| Formula | Space group | Method | Bulk modulus K [GPa] | measured |
|---|---|---|---|---|
| PrHfF7 | P21, #4 | DFT-r2SCAN | 49 | - |
| NdAu6Si2 | P4/mmm, #123 | DFT-r2SCAN | 130 | - |
| anhydrite (CaSO4) | Cmcm, #63 | r2SCAN+rVV10 | 73 | bulk modulus = 52.2 GPa (orthorhombic, single crystal, 298 K, Reuss value from single-crystal elastic constants) |
| orthorhombic LaGaO3 | - | r2SCAN+rVV10 | 185 | bulk modulus = 172 GPa (isothermal equation of state from diffraction to 2.2 GPa) |
| Sc4HfN5 | I4/mmm, #139 | DFT-r2SCAN | 227 | - |
| Y3CuO6 | P-1, #2 | r2SCAN+U | 151 | - |
| monoclinic CuO | C2/c | r2SCAN+U | 112 | - |
| A-site-ordered perovskite DyCu3Mn4O12 | - | DFT-r2SCAN | 232 | - |
| Ca3Si9B36C | R3m, #160 | DFT-r2SCAN | 168 | - |
| UIr3 | Pm-3m | DFT-r2SCAN | 274 | - |
| SrV4O9 | P4/n | DFT-r2SCAN | 55 | - |
| pseudobrookite-type Sc2TiO5 | - | r2SCAN+rVV10 | 179 | - |
| Tl2PdF6 | Fm-3m, #225 | r2SCAN+rVV10 | 28 | - |
| Ni3GeS | Pmc21 | r2SCAN+rVV10 | 144 | - |
| CuAl5S8 | F-43m | DFT-r2SCAN | 98 | - |
| CdAl4Sb4S | Cm, #8 | r2SCAN+rVV10 | 56 | - |
| Zr5Sn3N | P63/mcm, #193 | DFT-r2SCAN | 127 | - |
| PbLaO | P4/nmm | DFT-r2SCAN | 62 | - |
| Li3LuBr6 | C2, #5 | DFT-r2SCAN | 17 | - |
| CaLaMgTaO6 | Pc | DFT-r2SCAN | 154 | - |
| MgCr4S8 | F-43m, #216 | DFT-r2SCAN | 65 | - |
| Ti8Tl4CN3 | P-3m1, #164 | DFT-r2SCAN | 140 | - |
| Sc3ZnO | Pm-3m | DFT-r2SCAN | 109 | - |
| ScMo2O6 | P21/c, #14 | DFT-r2SCAN | 222 | - |